Simulation summary

fluorite ceria, +2% uniaxial strain along [110] | HSE06 | calculated bandgap: 3.4 eV [experiment: unstrained CeO2 (fluorite, Fm-3m): band gap 3.2 eV (single crystal, UV-visible absorption)]
PdSi [Pm-3m] | PBEsol | compression modulus: 178 GPa
Sr3MnSb2O9 [P6_3/mmc] | PBE+U | cell parameter a: 5.820 angstrom | length of lattice vector c: 14.72 angstrom
TaSi2CGe2 [P3m1] | PET-MAD-S 1.6 (machine-learned potential) (remark: without LO-TO splitting) | highest Γ-point phonon frequency: 639 cm^-1
Hf3Si5C8 [P-4] | rSCAN | V/N: 12 Å^3/atom
IrCo [R-3m], -2.4% uniaxial strain along [0001] | PBEsol | net magnetic moment μ: 0.0 μB per atom
LiAlSn2O6 [Pmm2] | SevenNet-l3i5 (machine-learned potential) | lowest zone-center optical phonon frequency (negative if imaginary): -276.6 cm^-1
stannite Cu2HgGeS4, -1% biaxial strain in the (001) plane | r²SCAN | calculated bandgap: 0.4 eV [experiment: unstrained Cu2HgGeS4 (high-temperature orthorhombic, Pmn21): band gap 1.6 eV]
LiCaGa2 [F-43m] | PET-MAD-S 1.6 (machine-learned potential) (remark: without LO-TO splitting) | highest Γ-point phonon frequency: 292 cm^-1
ScIn2GaO6 [R3] | LDA (remark: without LO-TO splitting) | highest Γ-point phonon frequency: 636 cm^-1
Li2Co2Ta2O9 [P-3c1] | PBE+U | V/N: 10 Å^3/atom
ordered Hg0.5Mg0.5S [P3m1], -1% uniaxial strain along [0001] | PBE0@PBE | calculated bandgap: 2.4 eV
YRu3Si2 [P6/mmm] | SevenNet-l3i5 (machine-learned potential) | V/N: 16 Å^3/atom
LiPd2Sn [Fm-3m] | r²SCAN | V/N: 16 Å^3/atom [experiment: volume 15.36 Å³/atom (diffraction)]
SnSi3O8 [R3m] | PBEsol (remark: without LO-TO splitting) | highest Γ-point phonon frequency: 1205 cm^-1
magnesium titanate (MgTiO3) [R3m] | rigid-ion Morse (force field) | V/N: 11 Å^3/atom [experiment: MgTiO3 (R-3): volume 10.25 Å³/atom (diffraction)]
La2MoN2O2 [P-6m2], at 20 GPa | LDA (remark: doubtful) | net magnetic moment μ: 0.0 μB per atom
sodium yttrium sulfide (NaYS2) [R-3m] | PET-MAD-S 1.6 (machine-learned potential) | V/N: 23 Å^3/atom [experiment: volume 22.49 Å³/atom (302 K, diffraction)]
Fe3Si [Fm-3m] | MACE-MPA-0 (machine-learned potential) (remark: without LO-TO splitting) | highest Γ-point phonon frequency: 293 cm^-1
PdPtCo2O4 [C2/m], -3% biaxial strain in the (100) plane | PBEsol | density of states within about 0.2 eV of the Fermi energy: 0.211 states/eV per atom | mean in-plane stress σ∥ (positive = tensile): -14.46 GPa
WMo3O8 [P-6m2], -2% uniaxial strain along [1-100] | rev-vdW-DF2 | V/N: 11 Å^3/atom
In4Al2P3Sb3 [Cm], +3.6% uniaxial strain along [100] | r²SCAN | cell parameter a: 16.42 angstrom | length of lattice vector b: 4.256 angstrom | length of lattice vector c: 10.20 angstrom | mass density: 4.708 g/cm3 | mean nearest-neighbour (NN) spacing: 2.585 angstrom | distance from phosphorus to the closest atom in its first coordination shell: 2.474 angstrom
GaInO3 II | PBEsol | mass density: 6.671 g/cm3 | mean nearest-neighbour (NN) spacing: 1.992 angstrom | cell parameter a: 3.329 angstrom | length of lattice vector c: 12.06 angstrom | average of the 5 shortest interatomic distances from the Ga site: 1.938 angstrom [experiment: a = 3.31, c = 12.039 Å (database record of J. Inorg. Nucl. Chem. 30)]
Fe3AlO6 [R3], -1.6% uniaxial strain along [0001] | PBE | ⟨ε⊥⟩: 0.414 %